DFT results

Q: What does GGA-PBEsol give for GaBN$_{2}$ (R3m, no. 160) (at p = 10 GPa)?
A: The direction-averaged hole mass m$_{h}$ (harmonic mean) is 0.605 mₑ.

Q: What does GGA-PBEsol give for MoSeTe (P-6m2) (remark: doubtful)?
A: The direction-averaged hole mass m$_{h}$ (harmonic mean) is 0.990 mₑ.

Q: What does r²SCAN+rVV10 give for RuO$_{4}$ (C2/c, no. 15) (remark: doubtful)?
A: The direction-averaged hole mass m$_{h}$ (harmonic mean) is 2.289 mₑ.

Q: What does GGA-PBE give for SnSi$_{7}$C$_{8}$ (R3m, no. 160) (under biaxial strain of -1% in the (0001) plane) (remark: doubtful: the gap is so narrow that the bands may be inverted)?
A: The direction-averaged hole mass m$_{h}$ (harmonic mean) is 0.618 mₑ.

Task: estimate the revPBE result for Al$_{6}$P$_{3}$AsSb$_{2}$ (Pm, no. 6).
Answer: direction-averaged hole mass m$_{h}$ (harmonic mean) 0.283 mₑ

Task: estimate the GFN1-xTB (tight binding) result for SnSi$_{4}$C$_{5}$ (Imm2, no. 44) (under biaxial strain of -1% in the (001) plane) (remark: doubtful).
Answer: direction-averaged hole mass m$_{h}$ (harmonic mean) 0.853 mₑ

Task: estimate the GLLB-SC result for HfGeSi$_{2}$O$_{8}$ (Imm2, no. 44) (under biaxial strain of +2% in the (001) plane).
Answer: direction-averaged hole mass m$_{h}$ (harmonic mean) 1.809 mₑ

Task: estimate the PW91 result for RbAuSe (Cmcm, no. 63) (under biaxial strain of +2.4% in the (100) plane, other dimensions fixed).
Answer: direction-averaged hole mass m$_{h}$ (harmonic mean) 0.931 mₑ, strain energy per atom 3.840 meV atom⁻¹ and average in-plane stress (tensile positive) 0.670 GPa

Task: estimate the GLLB-SC result for a two-dimensional crystal of GeP (+0.5% in-plane biaxial strain).
Answer: direction-averaged hole mass m$_{h}$ (harmonic mean) 0.936 mₑ

Q: What does DFT-LDA give for wurtzite AlN (P6$_{3}$mc, no. 186) ([0001], [11$\bar{2}$0] shear strain component = +1.2%)?
A: The direction-averaged hole mass m$_{h}$ (harmonic mean) is 0.707 mₑ, the strain energy per atom is 0.531 meV atom⁻¹ and the σ$_{shear}$ is 1.381 GPa.

Q: What does revTPSS give for cubic perovskite PbSnO$_{3}$ (remark: doubtful)?
A: The direction-averaged hole mass m$_{h}$ (harmonic mean) is 1.424 mₑ.

Q: What does AM05 give for CsCu$_{2}$I$_{3}$ (Cmcm, no. 63)?
A: The direction-averaged hole mass m$_{h}$ (harmonic mean) is 1.034 mₑ.

Q: What does DFT-LDA give for Rb$_{2}$CdF$_{2}$Cl$_{2}$ (P4/mmm, no. 123)?
A: The direction-averaged hole mass m$_{h}$ (harmonic mean) is 1.008 mₑ.

Q: What does DFT-LDA give for Li$_{2}$NbVF$_{6}$ (R3, no. 146) (remark: doubtful)?
A: The direction-averaged hole mass m$_{h}$ (harmonic mean) is 2.692 mₑ.

Task: estimate the GGA-PBEsol result for TaNb2VO10 (P-4) (-3.6% biaxial strain in the (001) plane) (remark: doubtful).
Answer: direction-averaged hole mass m$_{h}$ (harmonic mean) 1.773 mₑ

Task: estimate the PBE+D3 result for LiGaGe-type LiZnSb (at p = 3 GPa) (remark: doubtful: the gap is so narrow that the bands may be inverted).
Answer: direction-averaged hole mass m$_{h}$ (harmonic mean) 0.140 mₑ

Task: estimate the GGA-PBE result for MoCr$_{2}$Si$_{6}$ (C222, no. 21) (under biaxial strain of +1% in the (001) plane) (remark: doubtful: the gap is so narrow that the bands may be inverted).
Answer: direction-averaged hole mass m$_{h}$ (harmonic mean) 0.748 mₑ

Q: What does r2SCAN meta-GGA give for galena (PbS) (at p = 3 GPa)?
A: The direction-averaged hole mass m$_{h}$ (harmonic mean) is 0.125 mₑ and the melting point is 1669 K.
Experiment gives PbS (Fm-3m) at ambient pressure a hole mass of 0.1 m_e. Experiment gives PbS (rocksalt, Fm-3m) at ambient pressure a melting point of 1119 °C.

Task: estimate the PW91 result for InGaO$_{3}$ (R3c, no. 161) (under biaxial strain of +1.5% in the (11$\bar{2}$0) plane) (remark: doubtful).
Answer: direction-averaged hole mass m$_{h}$ (harmonic mean) 1.528 mₑ

Q: What does revPBE give for Hf3TiO8 (P-43m) (remark: doubtful)?
A: The direction-averaged hole mass m$_{h}$ (harmonic mean) is 2.621 mₑ.

Q: What does r²SCAN+rVV10 give for 3R-MoS$_{2}$ (R3m, no. 160)?
A: The direction-averaged hole mass m$_{h}$ (harmonic mean) is 0.733 mₑ.
Experimentally, MoS2 (2H, P63/mmc) has a hole mass of 0.8 m_e (in the basal plane, 20 K, ARPES).

Q: What does vdW-DF-C09 give for MgCd$_{3}$S$_{4}$ (Pm, no. 6) (keeping the MgZn$_{3}$S$_{4}$ lattice)?
A: The direction-averaged hole mass m$_{h}$ (harmonic mean) is 0.480 mₑ.

Task: estimate the r2SCAN meta-GGA result for Sc$_{2}$CH$_{2}$ (I$\bar{4}$m2, no. 119).
Answer: direction-averaged hole mass m$_{h}$ (harmonic mean) 0.612 mₑ

Q: What does PBEsol+D3 give for CdZnSSe (P3m1, no. 156) (under biaxial strain of +0.75% in the (0001) plane)?
A: The direction-averaged hole mass m$_{h}$ (harmonic mean) is 0.288 mₑ.